DFT results

Crystal; Symmetry; System; Functional; V/N [Å³ per atom]; experiment
KLaTiNbO₆; F4̄3m; at 2.5 GPa; GGA-PBEsol; 12; -
NiBr₂ (nickel dibromide); R3̄m; +0.8% (0001) biaxial strain; CHGNet 0.3.0+D3(BJ) (machine-learned potential); 22; unstrained NiBr2 (R-3m): volume 24.21 Å³/atom (diffraction)
cubic pyrochlore SbAgO₃; -; -; DFT-LDA; 13; volume 13.44 Å³/atom (298 K, diffraction)
NaMoO₃; R3̄c; -0.5% (0001) biaxial strain; PET-OMat-S (machine-learned potential); 12; -
ZrSiO₄ (zirconium(IV) silicate); Cmmm; at 3 GPa; MACE-MPA-0 (machine-learned potential); 10; ZrSiO4 (I41/amd) at ambient pressure: volume 10.88 Å³/atom (diffraction)
Hf₅ZrN₆; P6̄2m; -; GGA-PBE; 12; -
RuNiAl₂; P4/mmm; +1% (110) biaxial strain; GGA-PBEsol; 13; -
HfGe₂TiO₈; C2/m; -1% (010) biaxial strain; PET-OMat-S (machine-learned potential); 11; -